Formula & Symmetry & Method & Volume per atom [Å3/atom] & lab value \\
\hline
SnS & P6$_{3}$mc, hexagonal & optB86b-vdW & 26.2 & SnS (Pnma): volume = 24.54 Å³/atom (diffraction) \\